DFT results

HgMg4S5 (I-4) by r2SCAN -> heat of formation -1.4 eV atom⁻¹
hexagonal Zr2S (P63/mmc), at 10 GPa by r2SCAN+SOC -> V/N 19 Å3/atom
hexagonal InCr2C (P63/mmc) by PBEsol+SOC -> DOS within ~0.2 eV of E_F 1.042 states/eV per atom, max. atomic spin moment m_s 0.637 Bohr magnetons, maximum absolute local orbital moment 0.002 Bohr magnetons
orthorhombic Mn2CaO5 (Pmmn) by M06-SX -> calculated lowest direct band-gap energy E_dir 2.189 eV, max. atomic spin moment m_s 2.976 Bohr magnetons
Cd2SSe (I41/amd) by PBEsol -> heat of formation -0.5 eV atom⁻¹
rhombohedral CuGeNS (R3m) by PET-MAD-S 1.6 (machine-learned potential) (remark: without LO-TO splitting) -> highest phonon wavenumber at q = 0 (without LO–TO splitting) 1077 1/cm
triclinic Zr2HfS5Te (P1), P1 order with 67% unlike pairs by HSE06+D3 -> a-axis lattice constant 6.400 angstrom, unit cell dimension b 6.399 angstrom, c 7.316 angstrom, ρ 4.803 g/cc, average nearest-neighbor distance 2.575 angstrom
CdZnTe2 (R3m), -2% biaxial strain in the (0001) plane by PBEsol -> lowest q = 0 optical phonon frequency ν_opt (minus sign if imaginary) 32.65 1/cm
orthorhombic HfS3 (Cmcm) by r2SCAN+D3(BJ) -> calculated lowest direct band-gap energy E_dir 1.244 eV; vs measured: HfS3 (monoclinic ZrSe3-type, P21/m): smallest direct gap 2.3 eV (nanostructure, UV-vis-NIR absorption)
monoclinic TlSbSe (Cm) by rev-vdW-DF2 -> heat of formation -0.2 eV atom⁻¹
tetragonal AgGdOSe (P4/nmm) by r2SCAN -> V/N 19 Å3/atom
baddeleyite-type TiO2 (P21/c), +3% uniaxial strain along [010], other dimensions held by PBEsol -> strain energy per atom 9.557 meV atom⁻¹, uniaxial stress σ (positive in tension) 10.70 GPa
triclinic CuLu3O6 (P-1), +3% uniaxial strain along [010], other dimensions held by HSE06 -> calculated lowest direct band-gap energy E_dir 2.075 eV
tetragonal CuMg4O5 (I4/m) by MACE-MPA-0 (machine-learned potential) (remark: without LO-TO splitting) -> highest phonon wavenumber at q = 0 (without LO–TO splitting) 475 1/cm
rhombohedral As2S2Se (R-3m) by HSE06+D3(BJ) (remark: doubtful: it includes the strain energy of another functional's geometry) -> heat of formation -0.1 eV atom⁻¹
ZrTaTi2Si4 (Pmmm) by PET-OMat-S (machine-learned potential) -> V/N 16 Å3/atom
hexagonal Co3DyB2 (P6/mmm) by PBEsol (remark: doubtful) -> DOS within ~0.2 eV of E_F 1.430 states/eV per atom
α-WB, +4.5% uniaxial strain along [100] by r2SCAN -> R(589 nm) 61.85 %, real refractive index (589 nm) 3.317, optical constant k at λ = 589 nm 4.018, real refractive index (193 nm) 2.370, optical constant k at λ = 193 nm 2.503
rhombohedral ordered Cr3Sn0.5Si0.5 (R-3) by TPSS -> DOS within ~0.4 eV of E_F 0.835 states/eV per atom
tetragonal AgNi5P (P4/mmm) by PET-OMat-S (machine-learned potential) (remark: without LO-TO splitting) -> highest phonon wavenumber at q = 0 (without LO–TO splitting) 375 1/cm
triclinic CrCa2N3 (P-1) by PBEsol -> a-axis lattice constant 5.479 angstrom, unit cell dimension b 5.660 angstrom, c 6.264 angstrom, ρ 3.626 g/cc, average nearest-neighbor distance 1.955 angstrom; vs measured: a = 5.556, b = 5.72, c = 6.328 Å (single crystal, 173 K, single-crystal X-ray diffraction, on the paper's own axes)
orthorhombic CdZn4Hf6Si (Cmmm) by PBEsol -> Debye temperature Θ_D from the average sound velocity 251.3 K
hexagonal Pt4UB (P6/mmm), +1.5% biaxial strain in the (11-20) plane, other dimensions held by HISS (remark: doubtful: the cells may be in different spin or electronic states, so their differences needn't come from the stated change) -> magnetic moment per atom 0.3 μ_B/atom
rhombohedral Zn7Se6Te (R3m) by MACE-MPA-0 (machine-learned potential) -> lowest q = 0 optical phonon frequency ν_opt (minus sign if imaginary) 25.22 1/cm